According to GGA-PBEsol, TiTaMoCo in Imm2, no. 44 has a Poisson's ratio ν_H in the Hill approximation of 0.353, a longitudinal wave speed c_L in a polycrystal of 5.200 km s⁻¹, a polycrystalline transverse sound velocity of 2.476 km s⁻¹ and a Debye temperature derived from elastic moduli of 338.5 K.
At the BLYP+D3(BJ) level, SeO2Cl2 in Fdd2 (at 4 GPa) (remark: doubtful: it relaxed to a cell whose proportions differ from the given one's by over 8%) shows an orientationally averaged effective hole mass (harmonic average) of 2.122 m0.
At the HSE level, CaMgPH in R3̄m, no. 166 (+2% biaxial strain in the (0001) plane, other dimensions held) shows an electron effective mass of 0.48 m0.
At the r²SCAN level, K2AuCuSe2 in C2/m (+1.5% biaxial strain in the (010) plane) shows a cell volume per atom of 32 Å^3/atom.
At the r²SCAN level, Sn₅GeSe₆ in C2/m, no. 12 shows a cell length a of 7.310 Å, a cell length b of 12.62 Å, a c lattice constant of 7.292 Å, a volumetric mass density of 5.965 g/cm³, an average nearest-neighbor distance of 2.914 Å and an angle between the a and c axes of the conventional cell of 109.4 degrees.
According to PBEsol+DMFT, VIr₃ in Pm3̄m, no. 221 (at 2 GPa) has a long-time d-shell moment in the paramagnet (maximum over sites) of 0.118 μ_B, a maximum instantaneous local moment of a d shell of 1.814 μ_B and a quasiparticle mass enhancement of 1.090.
At the rev-vdW-DF2 level, AgSbO₂ in Pma2, no. 28 shows a formation energy per atom of -0.9 eV per atom.
According to PET-OMAD-S (machine-learned potential), Ga₆AlPSb₆ in Imm2, no. 44 has an arithmetic mean of the Voigt and Reuss shear moduli of 27.66 GPa, an isotropic Young's modulus in the Voigt–Reuss–Hill (VRH) scheme of 70.44 GPa, a Poisson's ratio ν_H in the Hill approximation of 0.273, a hardness (Vickers, empirical estimate) of 4.177 GPa, a longitudinal wave speed c_L in a polycrystal of 4.100 km s⁻¹ and a polycrystalline transverse sound velocity of 2.291 km s⁻¹.
Measurements on unstrained Bi2Te3 (R-3m) find a volume of 33.87 Å³/atom (diffraction). According to PET-OMat-S (machine-learned potential), bismuth telluride in Fdd2, no. 43 (-1% biaxial strain in the (100) plane) (remark: doubtful: it relaxed to a cell whose proportions differ from the given one's by over 8%) has a cell volume per atom of 38 Å^3/atom.
According to HSE, Na2Sb2SeS3 in Pm has a calculated band-gap energy of 1.5 eV.
In the lab, C6N12O16 (P21/c) at ambient pressure shows a volume of 12.14 Å³/atom (298 K, diffraction). According to rVV10, C₆N₁₂O₁₆ in P2₁/c, no. 14 (at 3 GPa) has a cell volume per atom of 10 Å^3/atom.
At the N12 level, CsAuTe in Cmcm, no. 63 (remark: without LO-TO splitting) shows a highest optical phonon frequency at Γ of 189 cm⁻¹.